Compound & Space group & System & Method & Result & expt. \\
\hline
cubic Fe$_{11}$Si$_5$ & Pm-3m & bismuth substitutional on iron ($\mathrm{Bi_{Fe}}$) (next to 8 Fe), 1 of 22 replaced & r²SCAN & a-axis length 5.588 angstrom; avg. dopant–NN distance (8 neighbors) 2.489 angstrom; volume change per atom 2.833 % & - \\
cubic W$_4$NbZr & F-43m & - & r²SCAN & a-axis length 7.554 angstrom & - \\
hexagonal NaRb$_2$P & P6$_3$/mmc & - & r²SCAN & a-axis length 5.301 angstrom; c-axis lattice parameter 11.14 angstrom; D$_{calc}$ 2.755 g/cm³; average nearest-neighbour interatomic distance 3.307 angstrom; min. internuclear distance 3.061 angstrom & - \\
tetragonal Zn$_4$PdPt$_3$Ca$_2$ & P-4m2 & - & r²SCAN & a-axis length 4.171 angstrom; c-axis lattice parameter 10.58 angstrom & - \\
rhombohedral TaLa$_2$NaO$_6$ & R3 & fluorine substitutional on oxygen ($\mathrm{F_{O}}$) (site 1 of 2), 1 of 24 replaced & GGA-PBEsol & a-axis length 5.848 angstrom; c-axis lattice parameter 14.16 angstrom; ⟨d$_{NN}$⟩ at the dopant site 2.223 angstrom; volume change per atom -0.335 % & - \\
orthorhombic PbUO$_4$ & Pbcm & lithium substitutional on lead ($\mathrm{Li_{Pb}}$), 1 of 4 replaced & GGA-PBEsol & a-axis length 5.475 angstrom; b lattice parameter 7.888 angstrom; c-axis lattice parameter 8.173 angstrom; avg. dopant–NN distance (3 neighbors) 1.943 angstrom; volume change per atom -2.253 % & - \\
orthorhombic VRb$_2$As$_2$ & Ibam & - & r²SCAN & a-axis length 7.503 angstrom; b lattice parameter 13.93 angstrom; c-axis lattice parameter 6.284 angstrom & - \\
monoclinic Pt$_3$Ti$_4$ZrSi$_8$ & Pm & cobalt substitutional on platinum ($\mathrm{Co_{Pt}}$) (site 2 of 3), 1 of 6 replaced & r²SCAN & a-axis length 6.987 angstrom; b lattice parameter 3.672 angstrom; c-axis lattice parameter 9.494 angstrom; avg. dopant–NN distance (7 neighbors) 2.406 angstrom; volume change per atom -1.936 % & - \\
austenite (iron) & - & substitutional cobalt ($\mathrm{Co_{Fe}}$), 6.25% Co-doped & r²SCAN & a-axis length 3.640 angstrom; avg. dopant–NN distance (12 neighbors) 2.567 angstrom; volume change per atom -0.612 % & - \\
monoclinic Zn$_5$CdS$_6$ & Cm & - & HSE & a-axis length 20.28 angstrom; b lattice parameter 3.877 angstrom; c-axis lattice parameter 6.358 angstrom & - \\
monoclinic Zn$_3$CaF$_8$ & Cm & - & r²SCAN & a-axis length 12.44 angstrom; b lattice parameter 3.899 angstrom; c-axis lattice parameter 6.498 angstrom & - \\
tetragonal Ir$_2$NbTiCa & I-4m2 & - & r²SCAN & a-axis length 4.360 angstrom; c-axis lattice parameter 10.53 angstrom & - \\
tetragonal BiPdMg$_2$ & P4/mmm & lithium substitutional on magnesium ($\mathrm{Li_{Mg}}$), 1 of 16 replaced & r²SCAN & a-axis length 3.304 angstrom; c-axis lattice parameter 7.647 angstrom; avg. dopant–NN distance (5 neighbors) 2.854 angstrom; volume change per atom -0.946 % & - \\
tetragonal palladium sulfide & P4$_2$/mmc & selenium substitutional on sulfur ($\mathrm{Se_{S}}$), 2.78% Se-doped & r²SCAN & a-axis length 3.503 angstrom; c-axis lattice parameter 6.176 angstrom; avg. dopant–NN distance (4 neighbors) 2.408 angstrom; volume change per atom 0.471 % & - \\
corundum-type titanium(III) oxide & R-3c & indium substitutional on titanium ($\mathrm{In_{Ti}}$), 1 of 16 replaced & r²SCAN & a-axis length 5.120 angstrom; c-axis lattice parameter 13.84 angstrom; avg. dopant–NN distance (6 neighbors) 2.146 angstrom; volume change per atom 1.506 % & - \\
monoclinic InMg$_7$ & C2/m & - & r²SCAN & a-axis length 6.323 angstrom; b lattice parameter 6.323 angstrom; c-axis lattice parameter 9.529 angstrom & - \\
orthorhombic Al$_4$Zn$_3$La$_2$Mg & C222 & gallium substitutional on aluminum ($\mathrm{Ga_{Al}}$) (site 1 of 3), 1 of 12 replaced & r²SCAN & a-axis length 6.130 angstrom; b lattice parameter 6.140 angstrom; c-axis lattice parameter 11.04 angstrom; avg. dopant–NN distance (4 neighbors) 2.592 angstrom; volume change per atom -0.117 % & - \\
tetragonal Co$_2$YP$_2$ & P4/nmm & - & r²SCAN & a-axis length 3.914 angstrom; c-axis lattice parameter 8.974 angstrom & - \\
monoclinic Ni$_2$Pt$_3$Fe$_7$ & P2/m & - & GGA-PBEsol & a-axis length 5.151 angstrom; b lattice parameter 3.673 angstrom; c-axis lattice parameter 8.174 angstrom & - \\
cubic Al$_2$Rh$_6$B & Fm-3m & indium substitutional on aluminum ($\mathrm{In_{Al}}$), 1 of 8 replaced & r²SCAN & a-axis length 7.832 angstrom; avg. dopant–NN distance (12 neighbors) 2.827 angstrom; volume change per atom 1.034 % & - \\
monoclinic Bi$_2$SrO$_4$ & C2/m & - & r²SCAN+rVV10 & a-axis length 19.22 angstrom; b lattice parameter 4.327 angstrom; c-axis lattice parameter 5.992 angstrom; conventional unit-cell parameter β 93.56 ° & a = 19.301, b = 4.356, c = 6.105 Å (X-ray powder diffraction, on the paper's own axes) \\
monoclinic In$_4$ScY$_3$N$_8$ & Cm & cadmium substitutional on indium ($\mathrm{Cd_{In}}$) (site 3 of 4), 1 of 8 replaced & r²SCAN & a-axis length 21.85 angstrom; b lattice parameter 3.370 angstrom; c-axis lattice parameter 5.792 angstrom; avg. dopant–NN distance (6 neighbors) 2.447 angstrom; volume change per atom 0.328 % & - \\
trigonal SnZr$_2$HfS$_8$ & P3m1 & bromine substitutional on sulfur ($\mathrm{Br_{S}}$) (site 1 of 8), 1 of 24 replaced & r²SCAN+D3(BJ) & a-axis length 3.671 angstrom; c-axis lattice parameter 23.67 angstrom; avg. dopant–NN distance (3 neighbors) 2.856 angstrom; volume change per atom 1.446 % & - \\
rock salt indium monoselenide & Fm-3m & strontium substitutional on indium ($\mathrm{Sr_{In}}$), 1 of 16 replaced & r²SCAN & a-axis length 5.896 angstrom; avg. dopant–NN distance (6 neighbors) 3.009 angstrom; volume change per atom 1.614 % & - \\
hexagonal ZnCoZr & P-62m & - & r²SCAN & a-axis length 6.866 angstrom; c-axis lattice parameter 3.343 angstrom; D$_{calc}$ 7.867 g/cm³; average nearest-neighbour interatomic distance 2.548 angstrom; min. internuclear distance 2.436 angstrom & - \\
rhombohedral ordered CoGe$_{0.375}$Si$_{0.625}$ & R3 & - & r²SCAN & a-axis length 6.305 angstrom; c-axis lattice parameter 15.42 angstrom & - \\
tetragonal Ir$_4$ZrMg$_3$ & P4/mmm & ruthenium substitutional on iridium ($\mathrm{Ru_{Ir}}$), 1 of 16 replaced & r²SCAN & a-axis length 4.439 angstrom; c-axis lattice parameter 6.281 angstrom; avg. dopant–NN distance (8 neighbors) 2.712 angstrom; volume change per atom 0.016 % & - \\
rhombohedral LaSrTeSe & R3m & - & r²SCAN & a-axis length 4.471 angstrom; c-axis lattice parameter 22.46 angstrom & - \\
Mg3Au2In & Pmc21 & Sn substituting for In, 1 in 4 & r²SCAN & a-axis length 4.439 angstrom; b lattice parameter 8.505 angstrom; c-axis lattice parameter 6.265 angstrom; avg. dopant–NN distance (13 neighbors) 3.160 angstrom; volume change per atom 0.440 % & - \\
BaCaSn2O6 & Pmn21 & - & r²SCAN & a-axis length 8.077 angstrom; b lattice parameter 5.786 angstrom; c-axis lattice parameter 5.718 angstrom & - \\
CoNi4Si10 & I4/m & - & r²SCAN & a-axis length 8.453 angstrom; c-axis lattice parameter 5.358 angstrom; D$_{calc}$ 4.984 g/cm³; average nearest-neighbour interatomic distance 2.306 angstrom; min. internuclear distance 2.303 angstrom & - \\
Fe6GeSi & P4/mmm & - & r²SCAN & a-axis length 3.634 angstrom; c-axis lattice parameter 7.251 angstrom & - \\